Calculations on Li3B2C6 [Fmm2, no. 42] with DFT (r2SCAN) yield a resistivity at 300 K of a square wire 8 nm wide in r2SCAN of 20.8 μΩ cm.
With DFT (r2SCAN), we obtain for NaCaTi2W2Co4GeAs5 [Pm] a lattice thermal conductivity in its best direction at 300 K by the Boltzmann equation in r2SCAN of 11.01 W/(m K).
With DFT (r2SCAN), we obtain for Mn4ZnN5 [I4/m, no. 87] a largest atomic moment of 3.22 μB, a magnetisation of 0.00 T, a size of the spin polarisation at Fermi level of 0.00 % and a lead of parallel spins over the best other order of -92 meV per magnetic atom.
With r²SCAN+rVV10, we obtain for the InSb3O6(22-1) surface [C2, no. 5] (remark: may be polar) a surface energy of 0.8 J/m2.
With HSEsol, we obtain for ScCaAsF2 [P3m1, no. 156] a computed least direct gap of 2.50 eV, a computed band gap with spin-orbit coupling of 2.04 eV, a density of 3.98 g/cm³ and an energy above competing phases of 230 meV/atom.
Calculations on Rb3ReO5 [P212121] with r²SCAN0 yield a volume of 22 Å³/atom.
Calculations on TbB2C2 [P4/mbm, no. 127] with DFT (r2SCAN) yield a volume of 10 Å³/atom. Experiment gives it a volume of 10.29 Å³/atom (diffraction).
Calculations on Ti2CoCaO6 [R3, no. 146] with r²SCAN+U yield a bulk modulus of 166 GPa.
Calculations on CdSr2Sb2 [Cmc2_1, no. 36] (temperature: 600, bands: hse06, carriers: holes, doping: 19) with perturbation theory (r²SCAN) yield an electronic permittivity, as AMSET was given it of 9.9.
Calculations on InAuSiTe4 [I-4, no. 82] (temperature: 900, bands: hse06, doping: 19) with Boltzmann transport with scattering in proportion to the density of states (r²SCAN's bands fitted to HSE06's, with spin-orbit coupling) yield a Seebeck coefficient with 10¹⁹ electrons per cm³ at 900 K, with scattering in proportion to the density of states of -240 μV/K and a Seebeck coefficient with 10¹⁹ holes per cm³ at 900 K, with scattering in proportion to the density of states of 352 μV/K.
With DFT (r2SCAN), we obtain for MgSc4B4ON2 [P-3m1, no. 164] a phonon-limited resistivity at 300 K along the best direction of 16.51 μΩ cm.
With G0W0 with spin-orbit coupling, we obtain for BeTe [P6_3mc, no. 186] a computed band gap of 3.1 eV. In experiments on BeTe (F-43m), the band gap is 2.8 eV.
Calculations on Al2ScLuO6 [Ibca, no. 73] with hybrid DFT (HSE06) yield a computed least direct gap of 6.16 eV.
Calculations on Bi7TaH2 [C2/m, no. 12] with DFT (PBEsol) yield a shear modulus of 15 GPa and a Young's modulus of 40 GPa.
Calculations on GaFe2Bi3O9 [Cc, no. 9] with r²SCAN+U (remark: without LO-TO splitting) yield a highest zone-center phonon frequency of 667 cm-1.
With r²SCAN+U, we obtain for Fe4BiLa3O12 [R3, no. 146] a formation energy of -2.5 eV/atom.